Sc4Sb3Se (space group Pm-3m), at the lattice parameters of Sc4As3Se; r2SCAN; electrical resistivity at 300 K: 15.3 μΩ·cm
MgHg4STe4 (space group Imm2); PBEsol+D3; cell volume per atom: 31.1 Å³ per atom
AlGe (space group Cm); r2SCAN; calculated electronic band gap: 0.00 eV
AgAlSiSe4 (space group I-4); PBEsol; incompressibility: 38 GPa
PtNi (space group R-3m); optB86b-vdW; net spin moment: 0.48 μB per atom [experiment: Ni0.5Pt0.5 (alloy, Fm-3m): saturation moment per atom = 0.22 μB (average moment per atom)]
Y3RuZn2 (space group P4/mmm); SevenNet-l3i5 (machine-learned potential); elastic constant C44: 24.95 GPa; Poisson's ratio (Hill): 0.359; vL (polycrystal): 4.325 km s⁻¹; isotropic aggregate VS: 2.030 km s⁻¹; θD from elastic constants: 243.4 K
Mg4S3O5 (space group R3); PBEsol; formation energy per atom: -1.45 eV per atom
Co3InC (space group Pm-3m); r2SCAN+rVV10 (remark: doubtful: a missing or small moment may come from starting with too little spin, or none); DOS within ~0.4 eV of EF: 0.789 states/eV per atom
Sr2Ge (space group Fm-3m); PET-OMat-S (machine-learned potential); vL (polycrystal): 3.844 km s⁻¹; isotropic aggregate VS: 2.340 km s⁻¹; θD from elastic constants: 229.3 K
Sc2TeS (space group P63/mmc), -3.6% biaxial strain in the (0001) plane; r2SCAN; calculated electronic band gap: 0.00 eV
MgZnSe2 (space group P-4m2), superlattice with 4/4 periodicity; r2SCAN; calculated electronic band gap: 2.31 eV
ScAlWO6 (space group P-31c); r2SCAN+D3(BJ)-ATM; cell volume per atom: 10.4 Å³ per atom
RhCu7 (space group P4/mmm); r2SCAN; ρab (phonon-limited, 300 K): 5.892 μΩ·cm; phonon-limited electrical resistivity ρc at 300 K: 5.532 μΩ·cm; electron-phonon mass enhancement parameter λ: 0.160; electron mean free path (EMFP) at 300 K: 18.45 nm
La2Cu2GeSn (space group P-6m2); r2SCAN (remark: doubtful: the average over energy may be far from the value at the Fermi level itself, and can even change the other way); DOS within ~0.2 eV of EF: 0.367 states/eV per atom
BaLa2O3 (space group P-3m1); r2SCAN; lowest optical phonon frequency at Γ (imaginary shown as negative): 80.58 1/cm
V5Mg (space group Cmmm); HSE06; formation energy per atom: 0.18 eV per atom
AuNCO (space group Cmcm); PBEsol+D3(BJ); cell volume per atom: 14.1 Å³ per atom
FrNa2TaO4 (space group I-42m); r2SCAN; electron effective mass m*: 0.49 m₀
Sc3CoRuNi (space group I4/mmm); LDA; DOS within ~0.4 eV of EF: 0.491 states/eV per atom
SrPtGe2 (space group R-3m); HSE06 (remark: doubtful: it includes the strain energy of another functional's geometry); formation energy per atom: -0.76 eV per atom
Au2CuSbS4 (space group I-42m); PET-OMAD-S (machine-learned potential); lowest optical phonon frequency at Γ (imaginary shown as negative): 21.38 1/cm
RbMg4P2Sb (space group P4/mmm); PBEsol; cell volume per atom: 26.4 Å³ per atom
LiZrNO (space group Pmmn); r2SCAN+D3(BJ); εs: 35.4
Ta2CSi (space group Pmc21); r2SCAN; electrical resistivity at 300 K: 62.1 μΩ·cm
Cu2ZnSnS2Se2 (space group C2); r2SCAN; cell volume per atom: 21.4 Å³ per atom
Zr3Te2Se (space group R32); HSE06; formation energy per atom: -1.21 eV per atom
Ni5Li (space group P4/mmm); HSE06; DOS within ~0.2 eV of EF: 0.399 states/eV per atom; spin polarization around the Fermi energy: -47.64 %; largest local spin magnetic moment μ_spin: 1.058 Bohr magnetons
Sr4Te2Br3Cl (space group Cm); HSE06+D3(BJ); shear modulus (VRH average): 14.27 GPa; Young's modulus (Voigt–Reuss–Hill average): 37.42 GPa; highest zone-center phonon frequency of the computed cell: 183.0 1/cm; mixing enthalpy with respect to P-3m1 Sr2TeBr2 and P-3m1 Sr2TeCl2: 3.330 meV/atom; Poisson's ratio (Hill): 0.311; vL (polycrystal): 3.425 km s⁻¹
Lu2O2Se (space group P-3m1); PBEsol; highest zone-center phonon frequency of the computed cell: 519.9 1/cm
In4Ga2As3Sb3 (space group P3m1), +1% strain applied along the [1-100] axis; PET-OMat-S (machine-learned potential) (remark: without LO-TO splitting); ω_max(Γ): 226 1/cm
Ca4ZnAg (space group I422); r2SCAN; DOS within ~0.4 eV of EF: 0.759 states/eV per atom; highest zone-center phonon frequency of the computed cell: 178.6 1/cm
tetragonal silver gallium sulfide; HSE06; formation energy per atom: -0.64 eV per atom [experiment: formation enthalpy = -0.7846 eV/atom (298 K, EMF)]